{"compound": "tetragonal BaRu2Ga2C", "space_group": "P4/mmm", "method": "hybrid DFT (HSE06)", "calculated band gap [eV]": 0.0}
{"compound": "monoclinic Tl2TiCl4F2", "space_group": "C2/m", "method": "hybrid DFT (HSE06)", "calculated band gap [eV]": 3.0}
{"compound": "cubic CaPt4In", "space_group": "F-43m", "method": "DFT (r2SCAN)", "unscreened plasma energy of free electrons [eV]": 3.93, "sunlight absorbed by an opaque piece [%]": 40, "daylight through a 10 nm film [%]": 17, "mean interband ε2 from 800 to 2500 nm": 46}
{"compound": "rhombohedral TaSe2", "space_group": "R-3m", "measured": "TaSe2 (P63/mmc): plasma energy = 0.746 eV (along c, from the spectral weight below 2,000 cm⁻¹, by infrared reflectivity, on a single crystal)", "method": "r²SCAN+rVV10", "plasma frequency [eV]": 4.39, "rms Fermi velocity [×10⁵ m/s]": 5.47, "resistivity times mean free path [×10⁻¹⁶ Ω m²]": 15.0, "lowest plasma frequency [eV]": 1.69, "highest plasma frequency [eV]": 5.24, "resistivity times mean free path along best axis [×10⁻¹⁶ Ω m²]": 10.8}
{"compound": "monoclinic ScRuAl2", "space_group": "P21/m", "method": "DFT (r2SCAN)", "unscreened plasma energy of free electrons [eV]": 3.51, "least unscreened plasma energy over polarisations [eV]": 3.18, "lowest plasmon [eV]": 17.14, "sunlight absorbed by an opaque piece [%]": 45, "daylight through a 10 nm film [%]": 24, "width of hyperbolic range [eV]": 0.00}
{"compound": "Rb3PaPu3S8", "space_group": "R-3m", "method": "hybrid DFT (HSE06)", "calculated least direct gap [eV]": 1.62}
{"compound": "monoclinic C7H9BrCuN", "space_group": "C2/c", "method": "r²SCAN+rVV10", "density [g/cm³]": 2.18}
{"compound": "cubic Rb2SbBr6", "space_group": "Fm-3m", "method": "r²SCAN+rVV10", "mean interband ε2 from 800 to 2500 nm": 0.01}
{"compound": "triclinic La5C2Cl9", "space_group": "P-1", "method": "r²SCAN + spin-orbit coupling", "valence spin splitting [meV]": 0.00, "valence spin splitting coefficient α [eV Å]": 0.00, "conduction spin splitting [meV]": 0.00, "conduction spin splitting coefficient α [eV Å]": 0.00}
{"compound": "tetragonal InAlP2", "space_group": "P-4m2", "measured": "Al0.5In0.5P (alloy, F-43m): smallest direct gap = 2.69 eV (film, 5 K), smallest direct gap = 2.61 eV (film, 6e+17 carriers per cm³, p-type cladding layer in laser structure, photoreflectance)", "method": "GW (G0W0 from r²SCAN)", "calculated least direct gap [eV]": 2.63, "quasiparticle weight at valence top": 0.77, "quasiparticle weight at conduction bottom": 0.80, "calculated band gap with spin-orbit coupling [eV]": 2.40, "calculated least direct gap with spin-orbit coupling [eV]": 2.60}
{"compound": "Ba3Sr2CaTe6", "space_group": "C2/m", "method": "r²SCAN+rVV10 shifted to the HSE06 gap", "calculated onset above band gap [eV]": 0.61, "onset of direct absorption at 10 per μm [eV]": 3.02, "direct absorption at 589 nm [per μm]": 0.00, "efficiency of an ideal solar cell 0.5 μm thick by direct absorption [%]": 4.8}
{"compound": "monoclinic GdBi4O8", "space_group": "Cm", "method": "DFT (r2SCAN)", "electrons per atom (filled shells, Gd 5d)": 1.1, "band centre from the Fermi level (filled shells, Gd 5d) [eV]": -3.52, "electrons per atom (filled shells, Gd 4f)": 7.1, "band centre from the Fermi level (filled shells, Gd 4f) [eV]": -3.46, "electrons per atom (filled shells, Bi 6s)": 1.7, "band centre from the Fermi level (filled shells, Bi 6s) [eV]": -9.05}